Calculated properties

RhVO4 in Cmcm was studied in DFT (r2SCAN), where its ΔH_f equals -1.9 eV/atom.

AuCa3Ba2Sb3 in P63cm, no. 185 was studied in DFT (r2SCAN), where its theoretical E_g (direct) equals 0.29 eV.

Within r2SCAN+rVV10, SnPbO2 in Imma, no. 74 is found to have a total magnetic moment per atom of 0.0 μ_B/atom.

tungsten oxytetrabromide in I4, no. 79 was studied in r2SCAN+rVV10, where its total magnetic moment per atom equals 0.0 μ_B/atom.

MgSrSi in Pnma, no. 62 was studied in LAK, where its ΔH_f equals -0.4 eV/atom.

Within r2SCAN+rVV10, Ba3P14 in P-1, no. 2 is found to have a mass density of 3.19 g/cm3 and a cohesive energy (E_coh) of 3.87 eV/atom.

Within DFT (r2SCAN), sodium orthosilicate in I-4, no. 82 is found to have a ΔH_f of -2.1 eV/atom. In the lab, Na4SiO4 (P-1) shows a formation enthalpy of -2083 kJ/mol (298 K).

Within DFT (r2SCAN), Al3Cd5B4 in P-6m2, no. 187 is found to have a ΔH_f of 0.0 eV/atom.

Al2AuSrSi in I4mm, no. 107 was studied in DFT (r2SCAN), where its total magnetic moment per atom equals 0.0 μ_B/atom.

BiSnEuNa in Amm2, no. 38 was studied in DFT (r2SCAN), where its atomic volume equals 32 Å³ per atom.

Within DFT-PBEsol, zinc-blende ZnS in F-43m is found to have a ΔH_f of -0.8 eV/atom. In the lab, it shows a formation enthalpy of -206 kJ/mol (298 K, thermochemical tables).

Within DFT (r2SCAN), EuOHI2 in P21/m, no. 11 is found to have a theoretical bandgap energy of 0.0 eV.

V2O9P2F2 in I4mm, no. 107 was studied in r2SCAN+U, where its total magnetic moment per atom equals 0.0 μ_B/atom.

As2TeSe2 in Cm, no. 8 was studied in DFT (r2SCAN), where its ΔH_f equals -0.1 eV/atom.

Ti7Cl16 in Pnnm, no. 58 was studied in r2SCAN+rVV10, where its theoretical bandgap energy equals 0.2 eV.

palladium thiophosphate in P-3m1, no. 164 was studied in r2SCAN+rVV10, where its total magnetic moment per atom equals 0.0 μ_B/atom.